DFT results

Crystal & Symmetry & System & experiment & Method & Remark & Energy of formation [eV per atom] \\
\hline
Pb5SnS6 & #123 & - & - & DFT-LDA & - & -0.6 \\
Ba2MgCu3P4 & P-4m2 & - & - & DFT (PBEsol) & - & -0.7 \\
ordered Al0.5In0.5Se & #123 & (1+1) SL & - & rSCAN & - & -0.4 \\
NiMoAs2 & P63/mmc & - & - & DFT-LDA & doubtful: it includes the strain energy of another functional's geometry & -0.3 \\
CsGdS2 & #166 & - & - & MACE-MPA-0+D3(BJ) (machine-learned potential) & - & -2.0 \\
Cu2SnS3 & Cc & - & formation enthalpy = -264 kJ/mol (from its formation enthalpy from sulphides) & r2SCAN meta-GGA & doubtful: it includes the strain energy of another functional's geometry & -0.4 \\
Cu2Ni2InSb & #44 & (1+1) SL & - & r2SCAN meta-GGA & - & 0.1 \\
Ti3Pt & #221 & - & - & DFT (PBEsol) & - & -0.5 \\